Simulation summary

With r²SCAN, we obtain for monoclinic ordered Sb<sub>2</sub>Se<sub>0.5</sub>S<sub>2.5</sub> in P2<sub>1</sub>/m, monoclinic an average high-frequency dielectric constant of 13.38 and a directionally averaged long-wavelength refractive index of 3.658.
Calculations on B1 KCl with SevenNet-0 (machine-learned potential) yield a bulk modulus K of 13 GPa. In experiments on it, the bulk modulus is 19.7 GPa (4.2 K).
Calculations on alpha-GeS ((100) in-plane biaxial strain of -1%) with rev-vdW-DF2 yield a longest center-to-vertex distance in the S coordination polyhedron of 2.464 Å and a perpendicular strain ε<sub>⊥</sub> along the (100) normal of 0.310 %.
With SevenNet-0 (machine-learned potential), we obtain for TaVS5 in Amm2 a frequency of the lowest Γ-point optical mode (negative values denote imaginary frequencies) of -324.3 1/cm.